| Compound | Symmetry | Case | Method | Remark | Result | experiment |
|---|---|---|---|---|---|---|
| ScInAl2N4 | P-4m2 | - | PET-OMat-S+D3(BJ) (machine-learned potential) | - | Voigt–Reuss–Hill shear modulus 67.36 GPa; Hill-averaged Young's modulus 177.7 GPa; elastic tensor component C11 291.7 GPa; elastic tensor component C12 63.61 GPa; elastic tensor component C13 137.6 GPa; elastic tensor component C33 210.2 GPa | - |
| orthorhombic cadmium diphosphide | - | - | vdW-DF-C09 | - | cell volume per atom 22.9 Å³ per atom | volume = 23.07 Å³/atom (diffraction) |
| tau-manganese aluminum | - | +0.5% uniaxial deformation along [100] | HISS | doubtful | strain energy 0.224 meV atom⁻¹; uniaxial stress (tension positive) 0.862 GPa | - |
| Ti4GaSn | P-6m2 | under biaxial strain of -1.5% in the (11-20) plane | HSE06 | - | computed bandgap energy 0.00 eV | - |
| AlPS3 | C2/m | - | HSE06+D3(BJ) | - | cell volume per atom 21.0 Å³ per atom | - |
| LaCuSi | P63/mmc | -3% uniaxial deformation along [11-20] | r²SCAN | - | D(E) averaged from about 0.2 eV below to about 0.2 eV above EF 0.535 states/eV per atom; strain energy 8.477 meV atom⁻¹; uniaxial stress (tension positive) -3.672 GPa | - |
| HfPt2Au | P4/mmm | - | LAK | doubtful: it includes the strain energy of another functional's geometry | formation energy -0.66 eV per atom | - |
| HgBeZn2S2Se2 | P2 | sheared by +1.5% between the [001] and [010] axes | DD-RSH-CAM | - | computed direct gap Eg,dir 2.485 eV | - |
| beryllia | P63/m | P = 4.5 GPa | DD-r2SCANH | - | computed bandgap energy 10.40 eV | BeO (P63mc) at ambient pressure: band gap = 10.6 eV |
| BaHBr2 | P2/m | - | r²SCAN | - | computed bandgap energy 5.20 eV | - |
| WRu3Co2 | P-6m2 | - | r²SCAN | - | lowest zone-center optical phonon frequency (negative if imaginary) 63.09 1/cm | - |
| HfPt2S2Se4 | P3m1 | - | rVV10 | - | cell volume per atom 22.5 Å³ per atom | - |
| Al4GaNPAs3 | Cm | - | GGA-PBEsol | - | computed bandgap energy 0.39 eV | - |
| VCu3 | Fm-3m | - | rSCAN | doubtful: it includes the strain energy of another functional's geometry | formation energy 0.17 eV per atom | - |
| sodium azide | I4/mcm | - | LDA | - | bulk modulus 43 GPa | NaN3 (C2/m): bulk modulus = 17.56 GPa (equation of state) |
| Heusler TaCo2Ga | - | - | r²SCAN | - | lowest zone-center optical phonon frequency (negative if imaginary) 187.3 1/cm | - |
| Y2AgSn | Amm2 | - | GGA-PBEsol | - | bulk modulus 70 GPa | - |
| TiRh2Sn | I4/mmm | - | HISS | - | D(E) averaged from about 0.2 eV below to about 0.2 eV above EF 0.086 states/eV per atom | - |
| KBa2O6At | R-3 | - | r²SCAN | - | density ρ 5.926 g/cc; mean nearest-neighbour distance 2.191 Å; unit cell dimension a 6.371 Å; lattice parameter c 14.82 Å; average of the 6 shortest interatomic distances from the K site 2.558 Å | - |
| CuAu-ordered copper indium sulfide | - | - | PET-OMAD-S (machine-learned potential) | - | elastic-constant Debye temperature TD 268.2 K | CuInS2 (chalcopyrite, I-42d): Debye temperature = 264 K |
| Pb4PtS4Se | R-3m | - | rev-vdW-DF2 | without LO-TO splitting | highest Γ-point phonon frequency 247 1/cm | - |
| SiGeS4 | I41/a | - | HSE06+D3(BJ) | - | directionally averaged hole effective mass (harmonic mean) 0.897 m_0; Voigt–Reuss–Hill shear modulus 22.63 GPa; Hill-averaged Young's modulus 56.65 GPa; maximum phonon frequency at Γ (simulation cell) 614.4 1/cm; formation energy referenced to the P42/nmc phases of GeS2 and SiS2 -4.397 meV atom⁻¹; ν (Hill average) 0.252 | - |
| Mg2SnSiN4 | I-42m | -1.5% uniaxial deformation along [100] | GGA-PBEsol | - | strain energy 0.831 meV atom⁻¹; uniaxial stress (tension positive) -1.424 GPa | - |
| Ca3Pb6BiSb2 | C2/m | - | GGA-PBEsol | - | D(E) averaged from about 0.4 eV below to about 0.4 eV above EF 0.521 states/eV per atom; Voigt–Reuss–Hill shear modulus 15.81 GPa; Hill-averaged Young's modulus 42.64 GPa; ν (Hill average) 0.348; longitudinal wave speed cL in a polycrystal 2.775 km s⁻¹; transverse wave speed cT in a polycrystalline solid 1.339 km s⁻¹ | - |
| Ag2ZnGeS4 | I-42m | - | GGA-PBEsol | - | computed direct gap Eg,dir 0.461 eV | band gap = 2.5 eV (tetragonal) |
| ZrGeO4 | I-4m2 | - | GGA-PBEsol | - | Δn (ne − no) 0.020 | - |
| BiAlO2S | P4mm | - | HISS | - | computed direct gap Eg,dir 4.531 eV | - |
| Ga2AlPAs2 | I-4m2 | -0.8% biaxial strain in the (001) plane | PET-OMAD-S (machine-learned potential) | - | cell volume per atom 21.7 Å³ per atom | - |
| Co4NiPtGa6 | I4/mmm | - | AM05 | doubtful: it includes the strain energy of another functional's geometry | formation energy -0.37 eV per atom | - |
| AgMgSn | I4mm | in the AgInSn lattice | PBEsol+SOC | - | D(E) averaged from about 0.2 eV below to about 0.2 eV above EF 0.400 states/eV per atom | - |
| LaCo2Sn2B | P4/mmm | - | GGA-PBEsol | doubtful: it relaxed to a cell whose proportions differ from the given one's by over 8%; without LO-TO splitting | highest Γ-point phonon frequency 416 1/cm | - |
| CaAl2SnO6 | R3 | - | LDA | - | CBM effective mass 0.40 m_0 | - |